First-principles data

CuAl2 (space group Cmmm), (010) surface, 17.4 Å film; PBEsol; work function 4.49 eV
bismuthinite (bismuth sulfide); PBE+D3(BJ); volume 24.3 Å³/atom [experimental value: volume 24.91 Å³/atom (diffraction)]
Ti3NbC2 (space group Imm2); PBEsol; density of states within about 0.4 eV of the Fermi level 0.605 states/eV per atom
anosovite-type tantalum(V) nitride, (001) face, d_slab = 10.3 Å; PBE; ionization potential 4.81 eV [experimental value: Ta3N5 (orthorhombic, Cmcm): ionisation energy 6.2 eV (nanostructure, UPS)]
Mg4H2O5 (space group P-3m1), 2D sheet, 1 layer thick; HSE06@PBE; calculated band gap 4.16 eV
ZrTiN2 (space group P4/mmm), neutral zirconium vacancy (VZr), 32-atom supercell, elemental reference states; MACE-MPA-0 (machine-learned potential); formation energy 3.44 eV
TiNbCN (space group C2/m); PBEsol (remark: without LO-TO splitting); highest zone-center phonon 669 cm-1
B2 rubidium iodide, (110) face, d_slab = 12.3 Å; PBE+D4; ionization potential 4.94 eV [experimental value: RbI (Fm-3m): ionisation energy 7.3 eV (photoemission threshold)]
wurtzite zinc telluride; PBE; volume 29.5 Å³/atom [experimental value: volume 27.59 Å³/atom (diffraction)]
HfOS (hafnium oxysulfide) (space group P2_13); PBEsol; volume 15.1 Å³/atom
delafossite CuInO2 (space group R-3m), (10-10) surface, 4.8 Å film; PBE+D3(BJ) (remark: doubtful: it includes the strain energy of another functional's geometry); surface energy 1.55 J/m2
HfZrO4 (HZO) (space group Pmmn); MACE-MPA-0 (machine-learned potential); volume 11.5 Å³/atom
2H-MoSe2 (space group P63/mmc); PBE+D3(BJ); lattice constant a 3.279 Å; lattice constant c 12.74 Å [experimental value: a = 3.287, c = 12.929 Å (drysdallite)]
CsTlClI (space group P4mm), (110) face, d_slab = 13.7 Å; HSE06@PBE; electron affinity 1.74 eV
FeB-type TiSi (space group Pnma), (001) surface, 10.0 Å film; AM05 (remark: doubtful: it includes the strain energy of another functional's geometry); surface energy 2.77 J/m2
InAlS3 (space group R32); LDA; electron effective mass 0.13 m_e
Sr2CuO4 (space group I4/mmm); MACE-MPA-0 (machine-learned potential); volume 13.6 Å³/atom
YAl2Ge2 (space group P-3m1), Bi substituting for Ge, 1 in 12; revTPSS (remark: doubtful: it includes the strain energy of another functional's geometry); substitution energy 1.50 eV
zinc-blende gallium antimonide, (110) face, d_slab = 6.6 Å; PBEsol; electron affinity 4.41 eV [experimental value: electron affinity 4.06 eV (single crystal, (110) face, photoelectric threshold minus gap)]
SnSi4C5 (space group P3m1), neutral native tin interstitial (Sn_i), simulation box of 30 atoms; PBEsol; largest shift of a host atom 1.482 Å
Li2ZrN2 (lithium zirconium nitride) (space group P-3m1), neutral zirconium vacancy (VZr), 45-atom supercell, elemental reference states; LDA (remark: doubtful: it includes the strain energy of another functional's geometry); formation energy 11.78 eV
SnGe (space group Pmma), (100) surface, 8.6 Å film, hydrogen-capped; LDA; electron affinity 4.00 eV
Ti2CN (space group R-3m), neutral antisite nitrogen on the carbon sublattice (NC), 28-atom supercell under +1.5% (0001) biaxial strain ({111} of the parent cubic lattice), pure-element chemical potentials; LDA; formation energy -2.48 eV
PdAuSn2 (space group P-3m1), (10-10) face, d_slab = 3.7 Å; PBE; work function 4.33 eV